First-principles data

crystal & space group & case & functional & remark & top zone-centre optical mode [cm-1] & experimental value \\
\hline
PbSnMg2S2Se2 & Cm & ε_[001] = -1%, uniaxial & DFT (r2SCAN) & without LO-TO splitting & 319 & - \\
NaLiSO4 (lithium sodium sulfate) & I-4 & lattice fixed to that of NaLiSeO4 & DFT-PBEsol & without LO-TO splitting & 1072 & - \\
ZnAg3La4 & P4/mmm & pressure: 8 GPa & DFT-PBEsol & without LO-TO splitting & 148 & - \\
HfGe2 & Cmcm & -4.5% biaxial strain in the (010) plane, other dimensions held & DFT (r2SCAN) & without LO-TO splitting & 294 & - \\
Ag3ZnPt4La2 & C222 & - & DFT (r2SCAN) & without LO-TO splitting & 182 & - \\
HgCu2GeS2Te2 & Fmm2 & biaxially strained by -0.8% in the (010) plane & PET-OMat-S (machine-learned potential) & without LO-TO splitting & 304 & - \\
CuLaSe2 & R-3m & - & hybrid DFT (HSE06) & without LO-TO splitting & 305 & - \\
3R-niobium disulfide & R3m & under biaxial strain of +1% in the (0001) plane, other dimensions fixed & GFN1-xTB (tight binding) & doubtful: it relaxed to a cell whose proportions differ from the given one's by over 8%; without LO-TO splitting & 330 & unstrained NbS2 (3-layer polytype, R3m): highest zone-centre phonon 450 cm⁻¹ (Raman spectroscopy) \\
LaOsSi3 & I4mm & - & optPBE-vdW & without LO-TO splitting & 380 & - \\
InNi3 & P63/mmc & biaxially strained by +1.5% in the (11-20) plane & PET-OMat-S (machine-learned potential) & without LO-TO splitting & 253 & - \\
Zr2RuVN4 & P3m1 & - & MACE-MPA-0 (machine-learned potential) & without LO-TO splitting & 565 & - \\
TiAlCu2 & P4/nmm & - & EAM (force field) & doubtful: it relaxed to a cell whose proportions differ from the given one's by over 8%; without LO-TO splitting & 275 & - \\
TlBiSe2 & R3m & - & PET-OMat-S (machine-learned potential) & without LO-TO splitting & 139 & - \\
In6NP4As & R3 & biaxially strained by +2% in the (0001) plane & DFT (r2SCAN) & without LO-TO splitting & 436 & - \\
AgInGeO4 & I-4 & - & DFT-PBEsol & without LO-TO splitting & 756 & - \\
LiCa4P3N6 & Im-3m & on the lattice of LiCa4B3N6 & DFT-PBEsol & without LO-TO splitting & 1227 & - \\
V3TiRh2 & P4mm & - & PET-OMat-S (machine-learned potential) & without LO-TO splitting & 335 & - \\
ordered ZrGe0.25Sn0.75 & P-43m & - & PET-OMat-S (machine-learned potential) & without LO-TO splitting & 218 & - \\
La2Ge2Se & R-3m & shear strain of +2.25% between the [0001] and [11-20] directions & PET-OMat-S (machine-learned potential) & without LO-TO splitting & 202 & - \\
ordered Ga0.75Al0.25As0.5Sb0.5 & R3m & ε_[1-100] = +2%, uniaxial & GAM & without LO-TO splitting & 326 & - \\
PbZnLi2O4 & I-42m & - & DFT-PBEsol & without LO-TO splitting & 545 & - \\
AlTaO4 (aluminum tantalate) & Cmmm & - & SG4 & without LO-TO splitting & 841 & - \\
Fe2Pd & Cmmm & - & EAM (force field) & without LO-TO splitting & 248 & - \\
NaMgAsO4 & I-4 & at 20 GPa & DFT (r2SCAN) & without LO-TO splitting & 900 & - \\
ordered SrMgAgSi1.5Ge0.5 & C2 & - & DFT-PBEsol & without LO-TO splitting & 409 & - \\
NbAu2Zn3 & P4/mmm & - & DFT-PBEsol & without LO-TO splitting & 217 & - \\
Cd3Hg2S3Se2 & R3m & - & DFT (r2SCAN) & without LO-TO splitting & 282 & - \\
PTe & I4/mmm & - & DFT (r2SCAN) & without LO-TO splitting & 383 & - \\
Mn3V6Ti2Hf & Immm & - & DFT (r2SCAN) & without LO-TO splitting & 315 & - \\
Hf2ZrTiS4Se4 & C2/m & - & SevenNet-0+D3(BJ) (machine-learned potential) & without LO-TO splitting & 307 & - \\
B2NP & P-4m2 & - & r2SCAN+D3(BJ) & without LO-TO splitting & 996 & - \\
ZrSSe & P21/m & biaxially strained by +1.5% in the (100) plane & DFT (LDA) & without LO-TO splitting & 309 & - \\